According to GGA-PBEsol, the (0001) surface of corundum-type rhodium(III) oxide (6.9 Å film) has an ionization potential of 4.90 eV. At the DFT-LDA level, the (10-10) surface of aluminum nitride (AlN) (16.2 Å film) shows an ionization potential of 5.95 eV. Experimentally, AlN (P63mc) has an ionisation energy of 9.5 eV (air-exposed epitaxial film, unchanged after sputter and anneal, synchrotron ARUPS). At the GGA-PBE level, the (001) surface of MnWO4 [P2/c] (10.0 Å film) shows an ionization potential of 5.34 eV. According to revPBE, the (100) surface of TaPtSi2 [Pmn21] (7.0 Å film) has an ionization potential of 4.47 eV. According to GGA-PBEsol, the (010) surface of Ga5P2As2Sb [Cm] (6.0 Å film) has an ionization potential of 5.04 eV. According to GGA-PBEsol, the (11-20) surface of rhombohedral perovskite BiAlO3 (10.8 Å film) has an ionization potential of 5.81 eV. According to RPBE, the (110) surface of zinc telluride (ZnTe) (8.6 Å film) has an ionization potential of 5.06 eV. Measurements on it find an ionisation energy of 5.76 eV ((110) face). At the PBE+D3 level, the (101) surface of CdIn2Se4 [I-42m] (5.2 Å film) shows an ionization potential of 6.18 eV. At the GGA-PBEsol level, the (010) surface of MgCdZn2O4 [Cm] (8.3 Å film) shows an ionization potential of 5.80 eV. At the HSE level, a sheet of HfSeTe (remark: doubtful) shows an ionization potential of 5.02 eV. At the rev-vdW-DF2 level, the (010) surface of HZO (HfZrO4) [Pc] (5.2 Å film) shows an ionization potential of 7.51 eV. At the HSE level, a sheet of MgSnGe2O4 (remark: doubtful) shows an ionization potential of 5.76 eV. According to HSEsol, a sheet of Pb3ICl5 (remark: doubtful) has an ionization potential of 7.61 eV. According to GGA-PBEsol, the (100) surface of monoclinic zirconia [P21/c] (10.1 Å film) has an ionization potential of 7.29 eV. At the r²SCAN+SOC level, the (11-20) surface of CuPt-ordered InAlP2 [R3m] (8.1 Å film) shows an ionization potential of 5.79 eV. At the AM05 level, the (11-20) surface of ScCu2AlO4 [P-3m1] (7.5 Å film) shows an ionization potential of 4.14 eV.